[DFT (LDA)] CsCl-type FeAl: magnetization M = 0.33 μB per atom
[DFT-PBE] bcc Fe (space group Im-3m): magnetization M = 2.20 μB per atom; vs expt.: saturation moment per atom = 2.22 μB (magnetization)
[r2SCAN+D3(BJ)] monoclinic Hf1 S4 V1 (space group #12), 2D slab, 1 layer: magnetization M = 0.17 μB per atom
[DFT-PBEsol] rhombohedral Ga1 Nd1 O3 (space group #167): magnetization M = 0.60 μB per atom
[DFT-PBEsol] Co3Al (space group Pm-3m), (111) surface, 8.1 Å film: magnetization M = 1.06 μB per atom
[PBE+D3(BJ)] orthorhombic La1 Tb1 Te6 (space group #38), 2D slab, 2 layers (remark: not the ground state): magnetization M = 0.75 μB per atom
[PBE+D3(BJ)] 2H-VS2 (space group P63/mmc), sheet, 3 layers: magnetization M = 0.29 μB per atom
[DFT-PBE] tetragonal Co1 Fe1 Ni1(100) slab (space group #107), 3.7 Å film: magnetization M = 1.87 μB per atom
[DFT-PBEsol] tetragonal Co1 Fe2 Ni1(110) slab (space group #123), 8.1 Å film: magnetization M = 2.00 μB per atom
[DFT-PBE] orthorhombic Co5 Fe1 Ga2 Ti4 (space group #38): magnetization M = 0.17 μB per atom
[DFT (LDA)] Co, (001) film, about 10 Å thick: magnetization M = 1.71 μB per atom
[DFT (r2SCAN)] cubic In1 N1 Sm3 (space group #221): magnetization M = 3.33 μB per atom
[rev-vdW-DF2] tetragonal Cl1 Fe2 P1 (space group #99), 2D slab, 1 layer: magnetization M = 1.13 μB per atom
[DFT-PBEsol] monoclinic Ni3 Pd1(010) slab (space group #11), 7.2 Å film: magnetization M = 0.61 μB per atom
[DFT-PBE] O2 V1, (100)-oriented film, about 9 Å thick, with S for the outermost O: magnetization M = 0.33 μB per atom
[DFT-PBEsol] Cu1 Ni3, (111)-oriented film, about 8 Å thick, with Pt for the outermost Cu: magnetization M = 0.45 μB per atom
[DFT-PBE] In, (001)-oriented film, about 7 Å thick, with Ni for the outermost In: magnetization M = 0.18 μB per atom
[DFT-PBE] WVO4 (space group Cmmm), (100) surface, 10.0 Å film: magnetization M = 0.28 μB per atom
[RPBE] L12 Pt₃Mn(111) slab, 11.3 Å film: magnetization M = 1.15 μB per atom
[DFT-PBE] rocksalt MnO(110) slab (space group #225), 9.4 Å film (remark: not the ground state): magnetization M = 2.38 μB per atom
[DFT (r2SCAN)] Ag2Cr3Se6Te (space group P-62m): magnetization M = 0.60 μB per atom
[DFT-PBE] monoclinic Se4 Sn1 V1 (space group #10): magnetization M = 0.15 μB per atom
[DFT (r2SCAN)] monoclinic Ni1 Pt5 Si8 V2 (space group #6): magnetization M = 0.23 μB per atom
[vdW-DF-cx] tetragonal O4 Ti1 V1(100) slab (space group #113), 4.6 Å film: magnetization M = 0.17 μB per atom